Simulation summary

zinc blende GaSb [F-43m], uniaxially strained by +1% along [111] by LDA → frequency of the lowest Γ-point optical mode (negative values denote imaginary frequencies) 226.6 cm^-1
SnPtS3Se [P3m1], ε_biax = +0.8% in the (0001) plane by PBE+D3(BJ) → lattice strain perpendicular to the (0001) planes -0.860 %
Ga4TeSeS2 [R3m] by SevenNet-0+D3(BJ) (machine-learned potential) (remark: without LO-TO splitting) → highest optical phonon frequency at Γ 294 cm^-1
Ge3Si [R3m] by PBE → computed minimum vertical band gap 0.195 eV
SnGe5 [C2/m], ε_biax = -1% in the (001) plane by PBE → computed electronic band gap 0.0 eV
Zr4HfO10 [Immm], at 12 GPa by r2SCAN → distance from zirconium to the furthest atom in its first coordination sphere 2.174 Å, relative change in volume ΔV/V_0 -4.142 %
Pb2Si3C5 [C2] by PBE → a-axis lattice constant 10.46 Å, lattice constant b 4.751 Å, cell length c 7.418 Å, crystal density 7.021 g/cm3, mean nearest-neighbour distance 1.974 Å, conventional unit cell angle β 134.2 degrees
SnO2 [P3121], ε_biax = -0.5% in the (10-10) plane by PBEsol → volume 17 Å³ per atom [lab value: unstrained SnO2 (P42/mnm): volume = 11.91 Å³/atom (diffraction)]
HfNb2TiC4 [R3m] by PET-OMat-S (machine-learned potential) → frequency of the lowest Γ-point optical mode (negative values denote imaginary frequencies) 107.3 cm^-1
Sr2ZrSnO6 [Fm-3m] by rigid-ion Morse (force field) (remark: doubtful) → E − E(Pmm2) -3.79 meV/atom
InHgO [P4/mmm] by PBEsol → volume 19 Å³ per atom
Ni2SSe [P4mm] by PBE+D3(BJ) → formation energy from the elements -0.3 eV per atom
rock salt AgCl [Fm-3m] by PET-OMat-S (machine-learned potential) → modulus of rigidity (Hill average) 7.82 GPa, Young's modulus (Voigt–Reuss–Hill average) 22.08 GPa, single-crystal elastic constant C11 51.87 GPa, single-crystal elastic constant C12 36.53 GPa, single-crystal elastic constant C44 7.92 GPa, Poisson's ratio ν_H in the Hill approximation 0.412 [lab value: shear modulus = 7.1 GPa, Young's modulus = 19.99 GPa (single crystal), C11 = 60.1 GPa (single crystal, 293 K, ultrasonic), C12 = 36.2 GPa (NaCl type, single crystal, 298 K), C44 = 6.25 GPa (single crystal, 293 K, ultrasonic), Poisson's ratio = 0.41 (cerargyrite)]
Na4Br3Cl [Pm-3m] by GLLB-SC → average electron effective mass 0.39 m₀
TiSnS4 [Pc], ε_biax = -1.2% in the (001) plane by PBEsol → a-axis lattice constant 5.866 Å, lattice constant b 6.230 Å, cell length c 6.199 Å, crystal density 4.358 g/cm3, mean nearest-neighbour distance 2.451 Å, distance from titanium to the closest atom in its first coordination shell 2.388 Å
ScBi2TiO6 [R3] by PBEsol → crystal density 7.947 g/cm3, mean nearest-neighbour distance 2.079 Å, a-axis lattice constant 5.748 Å, cell length c 13.29 Å, mean distance between the titanium site and the 6 closest atoms 2.017 Å
Zn2GeSiN4 [P21], ε_biax = +0.5% in the (001) plane by LDA → strain energy 0.615 meV/atom, half-trace of the in-plane stress tensor (compression negative) 2.031 GPa
ZB InP, ε_biax = +2.4% in the (001) plane by SevenNet-l3i5+D3(BJ) (machine-learned potential) → volume 26 Å³ per atom [lab value: unstrained InP (F-43m): volume = 25.27 Å³/atom (diffraction)]
YSi2 [P6/mmm] by MACE-MPA-0 (machine-learned potential) → volume 19 Å³ per atom [lab value: volume = 17.71 Å³/atom (diffraction)]
TlLi3Se2 [Cmme] by HSE03 → computed minimum vertical band gap 0.495 eV
CaGdCuO4 [I4mm] by MACE-MPA-0 (machine-learned potential) → formation energy from the elements -2.4 eV per atom
BiInSb2Te6, 2D form by PBEsol → formation energy from the elements -0.1 eV per atom
WSeTe [P-3m1], ordered P-3m1 structure with 14% unlike-atom pairs by LDA (remark: doubtful: it includes the strain energy of another functional's geometry) → formation energy from the elements -0.3 eV per atom
TmNiBi [F-43m] by PBEsol → formation energy from the elements -0.6 eV per atom